Simulation summary

formula  symmetry  method  atomic volume [Å^3/atom]  measured
orthorhombic Ac$_3$BC$_2$N  Cmcm  r2SCAN meta-GGA  21.7  -
InCl  Cmcm  r²SCAN+rVV10  28.1  InCl (P213): volume = 29.56 Å³/atom (diffraction)
orthorhombic ErBiS$_3$  Pnma  r²SCAN+rVV10  22.6  -
triclinic TiV$_2$O$_4$  P1  r2SCAN meta-GGA  10.2  -
trigonal Lu$_3$AgCu$_2$S$_6$  P31m  GGA-PBEsol  19.6  -
Mo2GaN  Cmcm  r2SCAN meta-GGA  12.6  -
tetragonal Li$_{17}$Al$_{17}$As$_4$Se$_8$S$_{20}$  P$\bar{4}$2m  r2SCAN meta-GGA  20.6  -
tetragonal Nb$_2$Ni$_8$InBi$_2$  I4/mmm  r2SCAN meta-GGA  16.3  -
rhombohedral Zn$_{13}$InAsS$_{13}$  R3  r²SCANh  20.2  -
orthorhombic BiGeTe$_3$  Cmc2$_1$  optB86b-vdW  34.0  -
monoclinic LiCuSiS$_3$  Cc  r²SCAN+rVV10  18.2  -
Ni9SiB2  Pnma  r2SCAN meta-GGA  9.8  -
rhombohedral AgTaO$_3$ (silver tantalate)  R$\bar{3}$  r2SCAN meta-GGA  13.6  AgTaO3 (R3c): volume = 12.10 Å³/atom (diffraction)
Al3SbTe2Se  Cmc21  r²SCAN+rVV10  29.9  -
triclinic Sn$_2$(AsO$_4$)(PO$_4$)(OH)$_2$·2H$_2$O  P1  r2SCAN meta-GGA  11.3  -
orthorhombic PbIn$_{16}$Se$_7$S$_{16}$  Cmm2  HSEsol  29.9  -
Ruddlesden-Popper Sr$_3$Fe$_2$O$_6$  -  r2SCAN meta-GGA  13.7  -
HfTcRhIn  F-43m  r2SCAN meta-GGA  16.8  -
monoclinic KSr$_7$V$_4$O$_{16}$TeI  Cm  r2SCAN meta-GGA  18.6  -
triclinic Y$_7$AlTcSi$_7$O$_{28}$  P1  r2SCAN meta-GGA  12.6  -
Sc3Hf2N5  R-3m  r2SCAN meta-GGA  11.4  -
orthorhombic CaPb$_2$MgO$_6$  Pmn2$_1$  r2SCAN meta-GGA  12.9  -
orthorhombic YWN$_3$  Iba2  r2SCAN meta-GGA  13.4  -
rhombohedral ScTa$_{12}$As$_8$S$_8$  R3m  r2SCAN meta-GGA  18.1  -